DFT results

1. Ti2NiAl3 (space group R-3m): HISS calculated electronic band gap 0.00 eV
2. Sc2TiTe4 (space group Cmmm, no. 65), on the lattice of Sc2HfTe4: GGA-PBEsol calculated electronic band gap 0.00 eV
3. IF5 (space group Cmc21, no. 36): QSGW calculated electronic band gap 9.75 eV
4. WCoIrRh (space group I-4m2): PBEsol+DMFT calculated electronic band gap 0.00 eV
5. AgZnInSe3 (space group Cm, no. 8): HISS+SOC calculated electronic band gap 1.31 eV
6. KLi2Sb (space group Pmmn, no. 59), on the lattice of KLi2As: GGA-PBEsol calculated electronic band gap 0.89 eV
7. RhAsS (space group P213, no. 198): TASK calculated electronic band gap 1.58 eV [lab value: RhAsS (phase not stated): band gap 1.2 eV]
8. Rh3Ru (space group Pm-3m), on the lattice of Rh3Co: HSE06 calculated electronic band gap 0.00 eV
9. Sc5AlN6 (space group P2/m, no. 10): r2SCAN0 calculated electronic band gap 2.13 eV
10. SrAuCuGe2 (space group I-4m2, no. 119), +2.25% biaxial strain in the (001) plane: HSE12 calculated electronic band gap 0.00 eV
11. NaLaTe2 (space group R-3m, no. 166): HSE06 calculated electronic band gap 2.09 eV
12. Ge2Sn2S3Se (space group R3m, no. 160), +2.25% shear strain between [1-100] and [0001]: r²SCAN (remark: doubtful: it relaxed to a cell whose proportions differ from the given one's by over 8%) calculated electronic band gap 0.06 eV
13. Mg6LaTi (space group P4/mmm, no. 123): HSE06 (remark: not the ground state) calculated electronic band gap 0.00 eV
14. CuBiW2O8 (space group P1, no. 1), -1% biaxial strain in the (001) plane: r²SCAN (remark: doubtful: the k-points may have missed a band edge, or a crossing of bands) calculated electronic band gap 1.35 eV [lab value: unstrained CuBiW2O8 (P1): band gap 1.97 eV (powder, band-edge photoluminescence)]
15. HfZrMoCo (space group P4mm): r2SCAN+SOC calculated electronic band gap 0.00 eV
16. MoZn2Al (space group P4/mmm, no. 123), +3% shear strain between [100] and [001]: LDA calculated electronic band gap 0.00 eV
17. ZrTe (space group P4/nmm, no. 129), +1.2% biaxial strain in the (001) plane: r2SCAN+D3(BJ) calculated electronic band gap 0.00 eV
18. CdHg2Cu2Te5 (space group R3m, no. 160): HSE06 calculated electronic band gap 0.00 eV
19. Sm3CoSn (space group Pm-3m, no. 221), on the lattice of La3CoSn: mBEEF (remark: doubtful) calculated electronic band gap 0.00 eV
20. HfRu2P2 (space group I4/mmm, no. 139): TM calculated electronic band gap 0.00 eV
21. Pd5SnSe2 (space group I4/mmm, no. 139), -1.5% biaxial strain in the (001) plane: HSE06+D3(BJ) calculated electronic band gap 0.00 eV
22. ScRhIr2 (space group P4/mmm, no. 123): HSE06 calculated electronic band gap 0.00 eV
23. fluorite-type CoSi2, -1% biaxial strain in the (111) plane: HSE06 calculated electronic band gap 0.00 eV
24. GaAl6BN8 (space group F-43m, no. 216), at 4.5 GPa: PBE0 calculated electronic band gap 5.22 eV